Simulation summary

r²SCAN+rVV10 run on Ga4Se3S in Cm (remark: doubtful: it includes the strain energy of another functional's geometry) finished: E_form = -0.70 eV atom⁻¹
rev-vdW-DF2 run on Sn2Mo2S7Se in P3m1 finished: E_form = -0.50 eV atom⁻¹
rev-vdW-DF2 run on Ge1 Sn1 Te4 in Cmc2_1 (remark: doubtful: it includes the strain energy of another functional's geometry) finished: E_form = -0.04 eV atom⁻¹
DFT (r2SCAN) run on Co6 Mn1 Ni5 in P3m1 (remark: doubtful: it includes the strain energy of another functional's geometry) finished: E_form = 0.01 eV atom⁻¹
DFT (r2SCAN) run on CsLuTi2O6 in Amm2 finished: E_form = -3.11 eV atom⁻¹
SevenNet-l3i5 (machine-learned potential) run on N2 Zr3 in R-3m finished: E_form = -1.44 eV atom⁻¹
DFT (r2SCAN) run on 21R-carborundum finished: E_form = -0.36 eV atom⁻¹ [measured: SiC (phase not stated): formation enthalpy = -66.2 kJ/mol (298 K)]
PBE+D3(BJ) run on Sb2 Si1 Zn1 in R3m finished: E_form = 0.15 eV atom⁻¹
DFT (PBE) run on Cd1 Mg2 Te6 Zn3 in P3m1 (remark: doubtful: it includes the strain energy of another functional's geometry) finished: E_form = -0.58 eV atom⁻¹
DFT (PBE) run on S3 Te1 Ti2 in P3m1 (remark: doubtful: it includes the strain energy of another functional's geometry) finished: E_form = -1.05 eV atom⁻¹
DFT-LDA run on CoNiGeSi in Pm (remark: doubtful: it includes the strain energy of another functional's geometry) finished: E_form = -0.49 eV atom⁻¹
DFT (PBE) run on YTaO4 in P-4m2 (remark: doubtful: it includes the strain energy of another functional's geometry) finished: E_form = -3.07 eV atom⁻¹ [measured: YTaO4 (M' monoclinic, P2/c): formation enthalpy = -2067 kJ/mol, or -3.571 eV/atom (powder, 298 K, oxide melt solution calorimetry with literature oxide enthalpies)]